According to HSE06+D3, a 2D sheet of orthorhombic At (No. 64) (3-layer) has a calculated smallest direct gap of 1.664 eV. At the HSE03 level, a 2D sheet of monoclinic Sc2Bi2Sb2Te9 (No. 8) (1-layer slab) shows a calculated smallest direct gap of 1.426 eV. According to HSE06+D3, monoclinic Pt3SeS5 (No. 8) has a calculated smallest direct gap of 1.552 eV and a hole mass (harmonic mean over directions) of 1.061 m_e. According to HSEsol+SOC, the (101) surface plane of tetragonal LaZnPO (No. 129) (10.9-Å-thick slab) has a calculated smallest direct gap of 1.788 eV. In the lab, bulk LaZnPO (P4/nmm) shows a band gap of 1.5 eV (approximate). At the HISS+SOC level, a 2D sheet of monoclinic ordered BiSbSe1.5Te1.5 (No. 10) (2-layer) shows a calculated smallest direct gap of 0.284 eV. At the DFT-r2SCAN level, the (001) surface plane of orthorhombic KInS (No. 63) (15.0-Å-thick slab) shows a calculated smallest direct gap of 0.991 eV. According to DFT (LDA), a slab cut parallel to the (100) plane of Mg2TaN3 (~10 Å thick ({11-20} of the parent hexagonal lattice), outermost Mg replaced by Ca) has a calculated smallest direct gap of 1.984 eV. According to HSEsol, the (010) surface plane of monoclinic ScInZnSe3 (No. 11) (5.8-Å-thick slab) has a calculated smallest direct gap of 1.965 eV. At the DFT-HSE06 level, rhombohedral Cs5CuBi2 (No. 166) shows a calculated smallest direct gap of 1.283 eV and a hole mass (harmonic mean over directions) of 0.864 m_e. According to SCAN+rVV10, the (010) surface plane of orthorhombic ordered Mg0.5Cd0.5S (No. 59) (7.9-Å-thick slab) has a calculated smallest direct gap of 1.590 eV. At the DFT-HSE06 level, the (110) surface of Fr2ScAgCl6 (Fm-3m) (14.7 Å film) shows a calculated smallest direct gap of 4.779 eV. At the DFT-r2SCAN level, BaSrAgBi (F-43m) (remark: doubtful) shows a calculated smallest direct gap of 0.759 eV. According to DFT-HSE06, the (010) surface plane of orthorhombic Cu2SnS3 (No. 44) (5.7-Å-thick slab) has a calculated smallest direct gap of 1.503 eV. According to HSE06+D3, a sheet of Sb2S3 (P-1) (1 layer) has a calculated smallest direct gap of 3.315 eV and a hole mass (harmonic mean over directions) of 1.187 m_e. In experiments on bulk Sb2S3 (Pnma), the smallest direct gap is 1.72 eV (single crystal, optical absorption). According to DFT-r2SCAN, the (111) surface plane of cubic Rb2PdF6 (No. 225) (14.8-Å-thick slab) has a calculated smallest direct gap of 2.812 eV. At the DFT-HSE06 level, the (001) surface plane of rock-salt KBr (No. 225) (16.4-Å-thick slab) shows a calculated smallest direct gap of 5.496 eV. In experiments on bulk KBr (Fm-3m), the band gap is 7.4 eV. According to DFT-HSE06, α-Li2IrO3 (No. 12) has a calculated smallest direct gap of 1.540 eV. In the lab, it shows a band gap of 0.34 eV (optical conductivity onset). According to HSE12, a 2D sheet of orthorhombic LiSnBr3 (No. 36) (2-layer) has a calculated smallest direct gap of 3.915 eV. At the DFT-HSE06 level, the (001) surface of cubic CaZrF6 (Fm-3m) (4.3 Å film) shows a calculated smallest direct gap of 8.142 eV. At the DFT-HSE06 level, orthorhombic Mg2ZnSSe2 (No. 36) shows a calculated smallest direct gap of 3.494 eV. At the HISS+SOC level, a sheet of Li2TeCl6 (P-31m) (3 layers) shows a calculated smallest direct gap of 3.640 eV and a hole mass (harmonic mean over directions) of 8.925 m_e. At the HISS level, SrCa5Se6 (C2/m) shows a calculated smallest direct gap of 4.120 eV and a hole mass (harmonic mean over directions) of 0.422 m_e. According to HISS+SOC, the (11-20) surface of In4AlN3P2 (R3m) (3.7 Å film) has a calculated smallest direct gap of 2.910 eV. According to r2SCAN+rVV10, a 2D sheet of monoclinic Sn3Se3S (No. 11) (2-layer) has a calculated smallest direct gap of 0.441 eV.